First-principles data

With PBEsol, we obtain for an I atom occupying a Se lattice site (I<sub>Se</sub>) in Se<sub>4</sub>Tl<sub>3</sub>V (space group #217) (site fraction 1/16) a lattice constant a of 7.705 Å, an average nearest-neighbor distance at the doped site of 2.575 Å and a relative change in volume per atom of 1.843 %.

Calculations on the zincblende cadmium selenide(110) surface (space group #216) (d<sub>slab</sub> = 10.9 Å) with r2SCAN yield a surface formation energy of 0.37 J m⁻².

Calculations on a neutral In vacancy in InGa2P3 (space group P63mc) (36-atom cell) with r2SCAN (remark: doubtful) yield a net spin magnetisation per cell of 1.02 μB.

With PBE, we obtain for Ag<sub>2</sub>Al<sub>3</sub>Ni (space group #123) (remark: without LO-TO splitting) a highest optical phonon frequency at Γ of 320 cm-1.

Calculations on Mo<sub>2</sub>Nb<sub>2</sub>W (space group #166) with PBEsol yield a lattice constant a of 4.504 Å, a c-axis lattice parameter of 13.79 Å, a ρ<sub>calc</sub> of 11.54 g cm⁻³, a ⟨d<sub>NN</sub>⟩ of 2.734 Å and a shortest interatomic distance of 2.722 Å.

With HSE06@PBE, we obtain for B1 rubidium hydride a calculated maximum gap around the Fermi energy of 3.874 eV and a calculated energy gap between occupied and unoccupied states of 3.874 eV. Measurements on it find a band gap of 4.91 eV (powder, optical transmission).

Calculations on the ordered LiTa<sub>0.5</sub>Nb<sub>0.5</sub>O<sub>3</sub>(11-20) surface (space group #148) (d<sub>slab</sub> = 5.2 Å) with r2SCAN yield a ⟨d<sub>NN</sub>⟩ of 1.862 Å, a film thickness measured between the outermost atomic centers of 5.512 Å and a shortest interatomic distance of 1.773 Å.

With HSE06, we obtain for an atomically thin sheet of ordered SnTe<sub>1.25</sub>S<sub>0.25</sub>Se<sub>0.5</sub> a calculated energy band gap of 0.00 eV.